Benchmark for HoCr2Si2 (I4/mmm)

Volume. Calculations give 16.72 Å³/atom with DFT-r2SCAN. In the lab it is 16.07 Å³/atom (diffraction).